DFT results

- tetragonal Nb₂RuCu (P4/mmm): rev-vdW-DF2 DOS near EF (about ±0.2 eV) 0.822 states/eV per atom, average electron speed at the Fermi level 3.191 10⁵ m/s
- tetragonal ScInN₂ (P4/mmm), P = 1.5 GPa: PBEsol mean atomic volume 11.8 A^3/atom
- HfPt7Si8 (Pm): r2SCAN average Hf-site bond length (10 nearest neighbors) 2.767 angstrom
- monoclinic PbWSe₄ (P2/m), using the SnWSe₄ cell parameters: rev-vdW-DF2 average distance from each atom to its closest neighbor 2.583 angstrom, average Pb-site bond length (6 nearest neighbors) 2.884 angstrom
- trigonal Sn₃SSe₅ (P3m1): r2SCAN calculated band gap 0.78 eV [experiment: Sn3SSe5 (alloy, P-3m1): optical gap = 1.41 eV (300 K, piezoreflectance)]
- tetragonal Zn₂SSe (P4̄m2): PBE (remark: without LO-TO splitting) highest Γ-point phonon frequency 273 cm⁻¹
- orthorhombic VNbO₄ (Cmmm), P = 4 GPa: PBEsol total magnetic moment per atom 0.30 Bohr magnetons per atom
- alpha-zinc phosphide (P4₂/nmc), +1.6% (001) biaxial strain: PET-OMAD-S (machine-learned potential) strain energy 2.879 meV/atom, average of the two in-plane principal stresses (tension taken as positive) 1.600 GPa
- orthorhombic TiHfO₄ (Cmmm), +1.6% (001) biaxial strain: SevenNet-l3i5 (machine-learned potential) strain energy 6.084 meV/atom, average of the two in-plane principal stresses (tension taken as positive) 5.086 GPa
- orthorhombic TiVO₄ (Pnc2): PBE DOS near EF (about ±0.4 eV) 0.404 states/eV per atom, DOS spin polarization near EF 97.35 %, largest atomic spin magnetic moment 1.087 μB
- GaAlN2 (Cm), Cm order with 56% unlike pairs: PBEsol+D3(BJ) (remark: doubtful: it includes the strain energy of another functional's geometry) energy difference ΔE with respect to the Cm arrangement having 50% dissimilar-atom pairs -1.292 meV/atom
- TaAs (I41md): LDA mean atomic volume 16.7 A^3/atom
- YScAlN3 (Imm2): LDA formation enthalpy -1.80 eV per atom
- trigonal Sn₂GeSeTe₂ (P3m1), strained +4.5% in shear between [11̄00] and [0001]: PBE (remark: doubtful: the gap is so narrow that the bands may be inverted) electron effective mass m* 0.21 mₑ
- hexagonal Ti₄GaAlC₂ (P6̄m2): PBE DOS near EF (about ±0.2 eV) 0.339 states/eV per atom
- 1T-HfS2 (P-3m1): PBE+D3(BJ) mass density 6.241 g/cm3, average distance from each atom to its closest neighbor 2.536 angstrom, lattice parameter a 3.598 angstrom, c 5.758 angstrom, average Hf-site bond length (6 nearest neighbors) 2.536 angstrom [experiment: density = 6.03 g/cm³ (hexagonal, theoretical density), a = 3.635, c = 5.856 Å]